Computed values

Within DFT (PBEsol), orthorhombic In₃Ga₂P₅ (space group Imm2, No. 44) (remark: doubtful) is found to have a one-third of the trace of the high-frequency dielectric tensor of 11.23, an average lattice thermal conductivity at room temperature of 34.48 W m-1 K-1, an isotropic average of the lattice thermal conductivity tensor at room temperature in the absence of isotopic disorder of 35.19 W m-1 K-1 and a direction-averaged n(0) of 3.351.

cubic Ti₄O (space group Pm-3m, No. 221) was studied in DFT (PBEsol), where its density of states within about 0.2 eV of the Fermi energy equals 0.801 states/eV per atom, its arithmetic mean of the Voigt and Reuss shear moduli equals 88.00 GPa, its E_Hill equals 223.7 GPa, its elastic stiffness c11 equals 264.7 GPa, its elastic stiffness c12 equals 112.0 GPa and its elastic stiffness c44 equals 96.73 GPa.

Within r2SCAN meta-GGA, orthorhombic Nb₄VGe (space group Amm2, No. 38) is found to have a density of states within about 0.4 eV of the Fermi energy of 0.903 states/eV per atom and a frequency of the highest optical mode at Γ in the computed cell of 260.9 cm-1.

Within r2SCAN meta-GGA, beta-TeO₃ (+1.6% [0001] uniaxial strain) is found to have a ΔE vs. the undeformed cell of 2.009 meV per atom and a uniaxial stress (tension positive) of 3.609 GPa.

orthorhombic TaZrMo₂P₄ (space group Amm2, No. 38) was studied in DFT (PBEsol), where its Debye temperature from elastic constants equals 521.6 K.

Within DFT (PBEsol), rhombohedral Zn₃Cd (space group R-3m, No. 166) (lattice fixed to that of Zn₃In) (remark: doubtful) is found to have a mean magnitude of the group velocity on the Fermi surface of 11.23 10⁵ m/s.

orthorhombic In₂S₂Se (space group Imm2, No. 44) was studied in PET-OMAD-S+D3(BJ) (machine-learned potential), where its V/N equals 25 Å³/atom.

Within PBEsol+U, tetragonal AgZnPO₄ (space group I-4, No. 82) is found to have an arithmetic mean of the Voigt and Reuss shear moduli of 18.38 GPa, an E_Hill of 51.25 GPa, an elastic stiffness c11 of 106.8 GPa, an elastic stiffness c12 of 64.19 GPa and an elastic stiffness c13 of 73.70 GPa.

trigonal Hf₂PtS₅Se (space group P3m1, No. 156) (+2% axial strain along [1-100] at fixed cross-section) was studied in r2SCAN+D3(BJ)-ATM, where its ΔE vs. the undeformed cell equals 4.290 meV per atom and its uniaxial stress (tension positive) equals 3.123 GPa.

Within PBEsol+D3(BJ), wurtzite ZnTe (space group P63mc) (+3% biaxial strain in the (11-20) plane) is found to have a theoretical minimum direct band gap of 1.036 eV. In experiments on ZnTe (P63mc), the band gap is 2.3 eV (nanostructure, micro-photoluminescence of single nanowires at room temperature).

Within PBEsol+DMFT, orthorhombic Ta₃Fe₃Ni₃Al₂Ga (space group Imm2, No. 44) is found to have a largest long-lived d-shell local moment in the paramagnetic state of 0.762 μ_B, a maximum short-time (τ = 0) d-shell moment of 1.811 μ_B and a quasiparticle mass renormalisation of 1.773.

trigonal Th₂N₂Se (space group P-3m1, No. 164) was studied in DFT (PBEsol), where its lattice parameter along the a axis equals 4.006 Å, its c equals 7.104 Å, its mass per unit volume equals 9.606 g/cm3 and its average nearest-neighbor distance equals 2.510 Å. Experimentally, it has a = 4.029, c = 7.156 Å (Ce2O2S type, X-ray diffraction) and a density of 9.43 g/cm³ (Ce2O2S type, X-ray density, X-ray diffraction).

Within DFT (PBEsol), tetragonal SrAgPd₂Ga (space group I-4m2, No. 119) is found to have a Poisson's ratio νH in the Hill approximation of 0.411, a polycrystalline longitudinal elastic wave velocity vl of 3.621 km/s, a polycrystalline shear wave velocity of 1.409 km/s and a Debye temperature from elastic constants of 174.1 K.

MgCd3O4 (space group P-43m) (+1.5% uniaxial strain along [110]) was studied in DFT-LDA (remark: without LO-TO splitting), where its highest-frequency Γ mode without LO–TO splitting equals 515 cm-1.

Within optB88-vdW, trigonal HfSnPtS₆ (space group P3m1, No. 156) is found to have a hole effective mass (harmonic mean over directions) of 1.367 m0.

Within PET-OMat-S (machine-learned potential), tetragonal InY₄Ga₃ (space group P4/mmm, No. 123) is found to have a ΔHf of -0.6 eV atom⁻¹.

Mg2ScPd2 (space group C2/m) (-0.8% uniaxial strain along [001]) was studied in r2SCAN meta-GGA (remark: without LO-TO splitting), where its highest-frequency Γ mode without LO–TO splitting equals 280 cm-1.

Within BKS (force field), moganite (SiO₂) (+0.5% equibiaxial strain in (010)) (remark: doubtful) is found to have a ΔE vs. the undeformed cell of 0.381 meV per atom and a mean biaxial stress (tension positive) of 0.986 GPa.

tetragonal Pb₆HgSe₇ (space group I4/mmm, No. 139) was studied in mBEEF, where its V/N equals 29 Å³/atom.

Within DD-PBE0, NaLiRaSnSe4 (space group I-4) (+3.6% uniaxial strain along [001]) is found to have a theoretical band gap of 3.3 eV.

C49 HfSi₂ (pressure: 8 GPa) was studied in HSE06 hybrid DFT, where its density of states within about 0.2 eV of the Fermi energy equals 0.198 states/eV per atom.

Within G0W0+BSE, cubic KRbNaInF₆ (space group F-43m, No. 216) is found to have an Eb^exc of the direct-exciton ground state of 2.160 eV, an energy of the first bright exciton of 7.874 eV and a BSE refractive index at 589 nm of 1.437.

alpha-SnS (space group Pnma, No. 62) ((001) biaxial strain, ε∥ = +3%, ε⊥ = 0) was studied in MACE-MPA-0 (machine-learned potential), where its lowest zone-center optical phonon frequency (negative if imaginary) equals 24.11 cm-1.

tetragonal Ti₂TaNbRu₄ (space group P4/mmm, No. 123) was studied in DFT (PBEsol), where its V/N equals 15 Å³/atom.

rhombohedral graphite (C) (space group R-3m, No. 166) (-2.4% equibiaxial strain in (0001)) was studied in vdW-DF3-opt2, where its ΔE vs. the undeformed cell equals 42.61 meV per atom and its mean biaxial stress (tension positive) equals -34.12 GPa.

monoclinic Li₄AgAu₃Te₄ (space group C2/m, No. 12) was studied in RS-DDH, where its theoretical band gap equals 1.5 eV.

monoclinic CaMo₂O₅ (space group P2₁/m, No. 11) (+1.5% equibiaxial strain in (100)) was studied in r2SCAN meta-GGA (remark: without LO-TO splitting), where its highest-frequency Γ mode without LO–TO splitting equals 845 cm-1.

Within PET-OMat-S+D3(BJ) (machine-learned potential), tetragonal Mg₂SnSiN₄ (space group I-42m, No. 121) is found to have a ΔHf of -0.9 eV atom⁻¹.

Within r2SCAN meta-GGA, rhombohedral KAlSbH (space group R3m, No. 160) (+1% equibiaxial strain in (0001)) is found to have a strain perpendicular to the (0001) plane of -0.408 %.

Within r2SCAN meta-GGA, tetragonal Lu₂GaAl₂N₅ (space group I-4m2, No. 119) is found to have a ΔHf of -1.3 eV atom⁻¹.

Within HSE06 hybrid DFT, tetragonal SrAgPO₄ (space group I-4, No. 82) (lattice fixed to that of CaAgPO₄) is found to have a theoretical minimum direct band gap of 4.499 eV.

rhombohedral Ca₂Mg₃Al (space group R-3m, No. 166) was studied in PET-OMAD-S (machine-learned potential), where its V/N equals 26 Å³/atom.